With DFT-PBE, we obtain for indium(III) antimonide (InSb) (at 4 GPa) a calculated band gap of 0.00 eV. As measured, InSb (F-43m) at ambient pressure has a band gap of 0.17 eV (298 K, direct).

Calculations on tetragonal Sn2LaKO6 (P4/mmm, No. 123) with LAK (remark: doubtful) yield a hole mass (harmonic mean over directions) of 1.931 m_e.

Calculations on orthorhombic PdNiGe2 (Pmn21, No. 31) (-4.5% biaxial strain in the (001) plane, other dimensions held) with DFT-r2SCAN yield a density of states within about 0.2 eV of the Fermi level of 0.269 states/eV per atom, an energy relative to the unstrained cell of 72.17 meV/atom and a mean in-plane stress, positive in tension of -19.22 GPa.

With DFT-PBEsol, we obtain for rhombohedral Fe2NF (R-3m, No. 166) a density of states within about 0.2 eV of the Fermi level of 0.628 states/eV per atom, a mean Fermi velocity of 2.250 10⁵ m/s, a spin polarisation near the Fermi level of -49.84 % and a largest spin moment on one atom of 1.409 μB.

Calculations on monoclinic PtSSe (C2/m, No. 12) with optB88-vdW yield a volume of 20.6 Å³/atom.

With PET-OMat-S (machine-learned potential), we obtain for rhombohedral ordered Sn0.25Si0.75O2 (R3m, No. 160) (at 1.5 GPa) a volume of 19.5 Å³/atom.

Calculations on NiTe2 (P-3m1) (on the lattice of PdTe2) with DFT-PBEsol yield a density of states within about 0.2 eV of the Fermi level of 0.544 states/eV per atom, a mean Fermi velocity of 5.255 10⁵ m/s, a Drude plasma energy (along c) of 4.446 eV and a resistivity times mean free path, ρλ (along c) of 15.79 10⁻¹⁶ Ω m².

Calculations on hexagonal tantalum phosphide (TaP) (P63/mmc, No. 194) (at 5 GPa) with DFT-PBE yield a calculated band gap of 0.00 eV. When TaP (I41md) at ambient pressure is measured, the band gap is 0 eV (metallic, no gap).

Calculations on orthorhombic titanium monocarbide (TiC) (Immm, No. 71) (on the lattice of TiB) with DFT-PBE yield a density of states within about 0.4 eV of the Fermi level of 0.170 states/eV per atom.

With DFT-PBE, we obtain for orthorhombic SnSi2O6 (C222, No. 21) (+3% biaxial strain in the (100) plane, other dimensions held) an electron effective mass of 0.60 m_e.

Calculations on hexagonal TaInSe4 (P-6m2, No. 187) with r2SCAN+D3(BJ) yield a calculated band gap of 0.00 eV.

Calculations on orthorhombic SnIn3Au2Pd2 (Amm2, No. 38) (+1.2% uniaxial strain along [001]) with MACE-MPA-0 (machine-learned potential) yield a volume of 20.5 Å³/atom.

With DFT-PBE, we obtain for α-cristobalite SiO2 (P41212) (-1.2% uniaxial strain along [100]) a hole mass (harmonic mean over directions) of 1.827 m_e.

With PBE+U, we obtain for Sr3MoCrO7 (I4mm) a magnetic moment of 0.00 μB/atom.

With DFT-PBEsol, we obtain for monoclinic SnGe2SiO8 (P2, No. 3) a formation energy of -1.88 eV/atom.

With DFT-PBE, we obtain for rock-salt lead sulphide a bulk modulus of 53 GPa. Measurements on it find a bulk modulus of 52.9 GPa.

Calculations on V2CN (P4/mmm) (-2.4% biaxial strain in the (110) plane) with GFN1-xTB (tight binding) (remark: without LO-TO splitting) yield a highest zone-center phonon of 570 cm-1.

With PBE+D3(BJ), we obtain for monoclinic Sb4Se3SI4 (Pm, No. 6) (+1% uniaxial strain along [100]) an electron effective mass of 0.31 m_e.

Calculations on tetragonal Ni2Pt3Fe5 (P4/mmm, No. 123) with SevenNet-0 (machine-learned potential) yield a shear modulus (Hill average) of 61.35 GPa, a Young's modulus (Hill average) of 166.4 GPa, an elastic constant C11 of 280.2 GPa, an elastic constant C12 of 133.8 GPa, an elastic constant C13 of 157.5 GPa and an elastic constant C33 of 284.4 GPa.

Calculations on rhombohedral Re4As6S3 (R3m, No. 160) (-1% uniaxial strain along [11-20]) with DFT-PBEsol yield a calculated band gap of 0.00 eV.

With optB88-vdW, we obtain for cubic CuIr2 (Fm-3m, No. 225) (at 20 GPa) a volume of 14.4 Å³/atom.

Calculations on trigonal Al2SrSi2 (P-3m1, No. 164) (at 1.5 GPa) with DFT-r2SCAN yield a lattice constant a of 4.161 Å, a lattice constant c of 7.373 Å, a density of 2.971 g/cm³, a mean distance to the nearest neighbour of 2.639 Å, a shortest distance from Si to its first shell of neighbours of 2.511 Å and a longest distance from Si to its first shell of neighbours of 2.563 Å. Measurements on Al2SrSi2 (P-3m1) at ambient pressure find a = 4.183, c = 7.41 Å (single crystal, 90 K, single-crystal diffraction).

Calculations on cubic ordered AlAs0.75P0.25 (P-43m, No. 215) with PET-OMAD-S (machine-learned potential) (remark: without LO-TO splitting) yield a highest zone-center phonon of 391 cm-1.

Calculations on monoclinic PtHfS2Se2 (P2/m, No. 10) (+1.12% shear strain between [001] and [010]) with r2SCAN+rVV10 yield an energy relative to the unstrained cell of 0.321 meV/atom and a shear stress of 0.412 GPa.

Calculations on rhombohedral bismuth antimonide (BiSb) (R3m, No. 160) with PET-OMat-S (machine-learned potential) yield a volume of 34.3 Å³/atom.

Calculations on hexagonal niobium phosphide (NbP) (P-6m2, No. 187) with DFT-PBEsol yield a resistivity times mean free path, ρλ (along c) of 32.56 10⁻¹⁶ Ω m².

Calculations on Pb3C2Ge (I-4m2) with PET-MAD-S 1.6 (machine-learned potential) yield a formation energy of 1.12 eV/atom.

Calculations on rhombohedral BiFeO3 (R3c) with DFT-r2SCAN (remark: doubtful: it includes the strain energy of another functional's geometry) yield a formation energy of -1.48 eV/atom.

Calculations on orthorhombic Sn2GeSiO8 (Pmmm, No. 47) with MACE-MPA-0 (machine-learned potential) yield a formation energy of -1.89 eV/atom.

With DFT-PBEsol, we obtain for rhombohedral Ti2NiCoO6 (R3, No. 146) (+2.4% uniaxial strain along [0001]) (remark: not the ground state) a volume of 10.0 Å³/atom.

Calculations on monoclinic Hf5N5O2 (C2/m, No. 12) (+0.8% biaxial strain in the (001) plane) with DFT-PBE yield a volume of 11.8 Å³/atom.

With GW (G0W0@LDA), we obtain for 2H-tungsten diselenide (-3% biaxial strain in the (0001) plane, other dimensions held) (remark: doubtful) a calculated band gap of 1.21 eV. When unstrained WSe2 (2H, P63/mmc) is measured, the band gap is 1.2 eV.